Calculated properties

| compound | symmetry | system | observed | method | result |
|---|---|---|---|---|---|
| diamond cubic elemental silicon | Fd-3m | - | volume 20.02 Å³/atom (298 K, diffraction) | SevenNet-l3i5 (machine-learned potential) | cell volume per atom 20.4 A^3/atom |
| (11-20) PdAu surface | P-6m2 | film thickness 7.0 Å | - | GGA-PBEsol | vacuum work function 5.05 eV |
| silicon(IV) oxide | - | slab model of the (110) surface, ~11 Å thick, outermost O replaced by Se | - | DFT-LDA | electron affinity (EA) 4.26 eV |
| body-centered cubic molybdenum | - | neutral interstitial Mo, calculated in a cell of 32 atoms | - | r2SCAN+D3(BJ)-ATM | mean density of states in a window of roughly ±0.4 eV centred on EF 0.623 states/eV per atom |
| zinc-blende TiC | F-43m | (110) surface, 8.3 Å film | - | GGA-PBE | electron affinity (EA) 2.97 eV |
| Rh2CoNiTi2Al2 | Cmmm | - | - | GGA-PBEsol | mean density of states in a window of roughly ±0.4 eV centred on EF 0.794 states/eV per atom; excess enthalpy over a mechanical mixture of P4/mmm Rh2CoNiAl4 and P4/mmm Rh2CoNiTi4 -25.25 meV/atom |
| (010) In2GaP3 surface | Imm2 | film thickness 18.2 Å | - | HSE06@PBE | computed lowest direct bandgap 1.695 eV |
| (11-20) ordered Si1.5Sn0.5C surface | P3m1 | film thickness 7.0 Å | - | r²SCAN | γ_surf 0.81 J/m2 |